DFT results

WHfN<sub>3</sub> [Pnma] was studied in DFT-r2SCAN, where its bulk elastic modulus equals 323 GPa.
RbTiF4(100) [P4/nmm] was studied in DFT-r2SCAN, where its surface formation energy equals 0.53 J m⁻².
Ag2GaBO4 [Pmn21] was studied in DFT-r2SCAN, where its magnetization M equals 0.00 μB per atom.
Y3Sc(OH)12 [Pm] was studied in r²SCAN+rVV10, where its volumetric mass density equals 3.73 g/cc, its formation energy ΔE<sub>cp</sub> relative to the most competing phases equals 28 meV per atom and its cohesive energy E<sub>c</sub> equals 4.95 eV/atom.
B2O3 [Cc] was studied in DFT-HSE06, where its computed minimum direct energy gap equals 10.46 eV.
Within DFT-r2SCAN, the (100) surface of PtTcO4 [I41md] is found to have a surface formation energy of 1.15 J m⁻².
WHf<sub>3</sub>N<sub>6</sub> [R-3] (nonmagnetic calculation) was studied in DFT-r2SCAN, where its E<sub>form</sub> equals -1.47 eV/atom.
CrLiS<sub>2</sub> [P6<sub>3</sub>mc] was studied in DFT-r2SCAN, where its atomic volume equals 15.8 Å^3/atom. Experimentally, CrLiS2 (P-3m1) has a volume of 15.57 Å³/atom (diffraction).
TiCa<sub>4</sub>As<sub>4</sub> (110) [P-43n] was studied in DFT-r2SCAN, where its surface formation energy equals 1.10 J m⁻².
Within DFT-r2SCAN, ZnMnCaP<sub>2</sub> (11-20) [P3m1] is found to have a surface formation energy of 0.98 J m⁻².
Within HSE06, with r²SCAN's spin-orbit correction, BiMg<sub>3</sub>LiTe<sub>2</sub> [Pmn2<sub>1</sub>] (light: sun, lifetime: 1, gap: HSE06, bands: semilocal) is found to have a computed band gap E<sub>g</sub> in the photovoltaic cell of 1.26 eV.
MnZrB<sub>4</sub> [P6/mmm] was studied in DFT-r2SCAN, where its atomic volume equals 9.0 Å^3/atom.
ThCeO<sub>4</sub> [P4/mmm] was studied in DFT-r2SCAN, where its volumetric mass density equals 8.60 g/cc, its formation energy ΔE<sub>cp</sub> relative to the most competing phases equals 9 meV per atom and its cohesive energy E<sub>c</sub> equals 7.49 eV/atom.
Sb<sub>2</sub>SiTe<sub>5</sub> [I4/mmm] was studied in r²SCAN+rVV10, where its volumetric mass density equals 6.42 g/cc, its formation energy ΔE<sub>cp</sub> relative to the most competing phases equals 271 meV per atom, its cohesive energy E<sub>c</sub> equals 2.72 eV/atom and its density of states at the Fermi level equals 0.70 per eV per atom.
Mg<sub>3</sub>La<sub>2</sub>N<sub>4</sub> [P6<sub>3</sub>/mmc] was studied in DFT-r2SCAN, where its E<sub>form</sub> equals -1.12 eV/atom.
Within AMSET (on r²SCAN's bands), TaOI<sub>2</sub>Br [Cm] (light: lamp, lifetime: 1, gap: HSE06, bands: semilocal) is found to have a μ<sub>n</sub> in the cell of 0.7 cm²/(V s) and a hole drift mobility in the PV cell of 6.6 cm²/(V s).
Within r²SCAN+rVV10, HgCaPoTe [Pmmm] is found to have an E<sub>form</sub> of -0.84 eV/atom.
The (010) surface of ZnGa2Sb2Te [Imm2] was studied in DFT-r2SCAN, where its surface formation energy equals 0.39 J m⁻².
Within DFT-r2SCAN, Li<sub>3</sub>Sc<sub>4</sub>Cr<sub>3</sub>O<sub>24</sub>C<sub>6</sub> [P-1] is found to have a volumetric mass density of 3.31 g/cc, a formation energy ΔE<sub>cp</sub> relative to the most competing phases of 25 meV per atom and a cohesive energy E<sub>c</sub> of 5.99 eV/atom.
Within the RPA on two polymorphs, hexagonal BiPO4 [P3121] is found to have a change in the energy above the starting phase on going from DFT to RPA of 0.0 meV per atom, an E<sub>RPA</sub> − E<sub>RPA</sub>(start) of 0.0 meV per atom and an extra stabilisation relative to the starting phase due to the random phase approximation of 0.0 meV per atom.
Within r²SCAN+rVV10, Nb<sub>2</sub>RhO<sub>7</sub> [Pnma] is found to have a volumetric mass density of 5.80 g/cc, a formation energy ΔE<sub>cp</sub> relative to the most competing phases of 56 meV per atom and a cohesive energy E<sub>c</sub> of 6.23 eV/atom.
Within r²SCAN+rVV10, TaSc<sub>2</sub>MgS<sub>6</sub> [P-1] (nonmagnetic calculation) is found to have an atomic volume of 20.3 Å^3/atom.
Within r²SCAN+rVV10, SnCu<sub>2</sub>PS<sub>4</sub>F [P-1] is found to have a magnetization M of 0.00 μB per atom.
Within r²SCAN+rVV10, KCrSb [P4/nmm] is found to have a computed VBM–CBM gap of 0.00 eV.